DFT results

When monoclinic SrCa<sub>5</sub>S<sub>6</sub> (C2/m, no. 12) is calculated with HSE06, the computed band gap is 3.42 eV.

We ran HSE06 on N at the C position (NC) (site 2 of 2) in tetragonal W<sub>4</sub>C<sub>3</sub> (I4/mmm, no. 139) (on 1 of 15 sublattice sites) and found that its D(E) averaged from about 0.4 eV below to about 0.4 eV above E<sub>F</sub> is 0.298 states/eV per atom.

When monoclinic NbMo<sub>3</sub>S<sub>7</sub>Se (Pm, no. 6) is calculated with GFN1-xTB (tight binding), the D(E) averaged from about 0.4 eV below to about 0.4 eV above E<sub>F</sub> is 0.407 states/eV per atom.

We ran SevenNet-l3i5 (machine-learned potential) on ZnSnO3 (R32) and found that its G<sub>H</sub> is 48.60 GPa, its E<sub>Hill</sub> is 131.7 GPa, its second-order elastic constant C<sub>11</sub> is 241.9 GPa, its second-order elastic constant C<sub>12</sub> is 136.7 GPa, its second-order elastic constant C<sub>13</sub> is 95.26 GPa and its second-order elastic constant C<sub>33</sub> is 227.7 GPa.

We ran PBEsol on tetragonal CoAgCu<sub>6</sub> (P4/mmm, no. 123) and found that its D(E) averaged from about 0.4 eV below to about 0.4 eV above E<sub>F</sub> is 0.709 states/eV per atom, its DOS spin polarization near E<sub>F</sub> is -54.49 % and its max. atomic spin moment m<sub>s</sub> is 1.252 μ_B.

We ran PBEsol on Mo at the Ru position (Mo<sub>Ru</sub>) in B2 VRu (on 1 of 16 sublattice sites) and found that its substitution energy E<sub>sub</sub> is -0.58 eV.

We ran EAM (force field) on hexagonal MoNiCu (P-6m2, no. 187) and found that its bulk modulus is 126 GPa.

When N at the O position (NO) (site 2 of 3) in orthorhombic tellurium dioxide (Ima2, no. 46) (on 1 of 32 sublattice sites) is calculated with r2SCAN (remark: doubtful: it includes the strain energy of another functional's geometry), the substitution energy E<sub>sub</sub> is 4.45 eV.

We ran r2SCAN-L on a neutral Pd-on-Nb antisite (PdNb) (8-fold site) in tetragonal Nb<sub>8</sub>Pd (I4/mmm, no. 139) (simulation box of 27 atoms) and found that its D(E) averaged from about 0.4 eV below to about 0.4 eV above E<sub>F</sub> is 0.997 states/eV per atom.

We ran PBEsol on the (101) surface plane of tetragonal Hf<sub>5</sub>Ru<sub>4</sub>Co (P4/mmm, no. 123) (9.4 Å thick film) and found that its electron work function is 3.70 eV.

When Cd at the Hg position (CdHg) in orthorhombic HgZn<sub>2</sub>S<sub>3</sub> (Pmm2, no. 25) (doped with 12.5% cadmium) is calculated with HSE12, the computed largest energy gap near the Fermi level is 2.388 eV and the computed occupied-unoccupied gap is 2.388 eV.

When chlorine-site selenium in CdSnSCl2 (Cmcm) (1 out of 12) is calculated with rVV10, the substitution energy E<sub>sub</sub> is 2.28 eV.

We ran PET-OMat-S (machine-learned potential) on a neutral missing Sc atom (VSc) (site 1 of 4) in orthorhombic ordered Sc<sub>3.5</sub>Ga<sub>1.5</sub>N (Cmmm, no. 65) (relative to the pure elements, supercell of 24 atoms) and found that its formation energy is 2.37 eV.

We ran LDA on the (010) surface plane of orthorhombic manganese orthogermanate (Pbam, no. 55) (13.9 Å thick film) (remark: not the ground state; doubtful: it includes the strain energy of another functional's geometry) and found that its surface energy per unit area is 1.11 J/m^2.

When trigonal lead iodide (P3m1, no. 156) is calculated with rVV10, the atomic volume is 42.8 Å³/atom. Experimentally, PbI2 (R-3m) has a volume of 41.84 Å³/atom (diffraction).

We ran LDA on the neutral Mg self-interstitial (Mg<sub>i</sub>) in cubic MgCu<sub>6</sub>O<sub>8</sub> (Fm-3m, no. 225) (simulation box of 30 atoms) and found that its D(E) averaged from about 0.4 eV below to about 0.4 eV above E<sub>F</sub> is 0.405 states/eV per atom.